DFT results

- triclinic IrTe<sub>2</sub> (space group P-1): DFT-r2SCAN cell length a 3.986 Å, length of lattice vector b 6.815 Å, lattice constant c 14.65 Å, calculated density 9.860 g/cm³, average nearest-neighbor distance ⟨d<sub>NN</sub>⟩ 2.637 Å, minimum distance between any two atoms 2.601 Å; vs experiment: a = 3.949, b = 6.645, c = 14.405 Å (single crystal, 20 K, synchrotron single-crystal X-ray diffraction, on the paper's own axes); IrTe2 (P-3m1): density 10.3 g/cm³ (X-ray density)
- Zn2Sn2PAs3 (space group C2): DFT-r2SCAN cell length a 13.01 Å, length of lattice vector b 5.818 Å, lattice constant c 5.799 Å
- HfSnS<sub>4</sub> (space group C2/m), As substitutional on S (next to 2 Hf and 1 Sn), 1 out of 24: r2SCAN+D3(BJ) cell length a 12.02 Å, length of lattice vector b 3.667 Å, lattice constant c 6.387 Å, avg. dopant–NN distance (3 neighbors) 2.705 Å, atomic volume change ΔΩ/Ω<sub>0</sub> 0.297 %
- La<sub>4</sub>GaSb (space group C2/c): DFT-r2SCAN cell length a 9.039 Å, length of lattice vector b 14.42 Å, lattice constant c 6.314 Å, calculated density 6.553 g/cm³, average nearest-neighbor distance ⟨d<sub>NN</sub>⟩ 3.208 Å, cell angle beta (conventional cell) 113.0 deg
- InAl<sub>3</sub>As<sub>3</sub>Bi (space group Cm): DFT-HSE06 cell length a 7.257 Å, length of lattice vector b 4.196 Å, lattice constant c 13.83 Å, calculated density 4.965 g/cm³, average nearest-neighbor distance ⟨d<sub>NN</sub>⟩ 2.522 Å, mean nearest-neighbour (NN) distance of bismuth for a coordination number of 4 2.669 Å
- TiPtO<sub>4</sub> (space group I4<sub>1</sub>md): DFT-r2SCAN cell length a 6.497 Å, lattice constant c 6.086 Å, calculated density 7.936 g/cm³, average nearest-neighbor distance ⟨d<sub>NN</sub>⟩ 1.947 Å, minimum distance between any two atoms 1.926 Å
- LiNbO<sub>3</sub> (space group Pm): DFT-r2SCAN cell length a 3.898 Å, length of lattice vector b 3.898 Å, lattice constant c 4.121 Å
- NbMo<sub>3</sub>C<sub>2</sub>N<sub>2</sub> (space group P-6m2): DFT-r2SCAN cell length a 2.909 Å, lattice constant c 11.37 Å